a (112̄0)-oriented GaBP₂ surface (space group P3m1, no. 156) (film thickness 7.0 Å) was studied in PBEsol, where its average distance from each atom to its closest neighbor equals 2.028 angstrom, its slab thickness between the outermost nuclei equals 6.033 angstrom and its closest atom–atom distance equals 1.900 angstrom.
A (110) film of BaMg2N2 (about 11 Å thick (on the ordered crystal's own axes), with Sr for the outermost Ba) was studied in r2SCAN (remark: doubtful), where its work function equals 2.98 eV.
Within PBEsol, Al₂InGa₃Sb₆ (space group C2, no. 5) is found to have a mean bond length at the In site for 6-fold coordination of 3.035 angstrom and a mean bond length at the Al site for 6-fold coordination of 2.916 angstrom.
PdNi₅ (space group C2/m, no. 12) was studied in PBE, where its closest atom–atom distance equals 2.440 angstrom.
Within PBE, a neutral Ge-on-C antisite (site 2 of 5) in Si6C5Ge (space group P1) (24-atom cell) is found to have a mean outward displacement of first-shell atoms from the defect site of 0.282 angstrom and a maximum change in position of a host atom of 0.508 angstrom.
Within PBE, a (101̄0)-oriented Mg₂SnZn₃S₃Se₃ surface (space group P31m, no. 157) (film thickness 6.0 Å) is found to have an ionization energy of 4.97 eV.
The Ge_Al defect (site 2 of 3) in InAl₃O₆ (space group R3, no. 146) (sublattice concentration 1/12) was studied in PBE, where its cell length a equals 5.032 angstrom, its c-axis lattice parameter equals 13.64 angstrom, its doped-site bond distance d_avg, averaged over the 6 nearest neighbours equals 2.107 angstrom and its relative change in mean atomic volume equals 2.414 %.
An atomically thin sheet of SnSSe was studied in HSE06@PBE, where its calculated band gap equals 1.62 eV.
Within LDA, InGaN2 (space group P3m1) is found to have an E_f of -0.42 eV/atom.
Within PBEsol, the (110) surface of Fe4Co (space group I4/m) (4.4 Å film) is found to have an E_surf of 3.01 J m⁻².
a (010)-oriented GaAlN₂ surface (space group Pmc2₁, no. 26) (film thickness 5.4 Å) was studied in PBEsol, where its EA equals 3.55 eV.
A sheet of Ge2SSe (space group Pmc21) (1 layer) was studied in vdW-DF, where its ionization energy equals 4.68 eV. In experiments on Ge2SSe (alloy, Pnma), the ionisation energy is 5.6 eV (XPS).
Within rev-vdW-DF2, PdTeSe (space group P3m1, no. 156) is found to have a density of states within about 0.2 eV of the Fermi energy of 0.452 states/eV per atom and a mean Fermi velocity ⟨v_F⟩ of 5.871 10⁵ m/s.
A slab model of the (0001) surface of TaGe₂ (roughly 11 angstroms thick) was studied in PBE, where its density of states within about 0.2 eV of the Fermi energy equals 0.708 states/eV per atom.
Within PBE, Na₄PdPtAs₄ (space group C2/m, no. 12) (remark: doubtful) is found to have a density of states within about 0.2 eV of the Fermi energy of 0.160 states/eV per atom.
Within WC, the Ge_P defect in AlP (space group Imm2, no. 44) (biaxial ε_∥ = +0.8% on (110), doping level 1/16) (remark: doubtful: it includes the strain energy of another functional's geometry) is found to have a substitutional energy of 2.37 eV.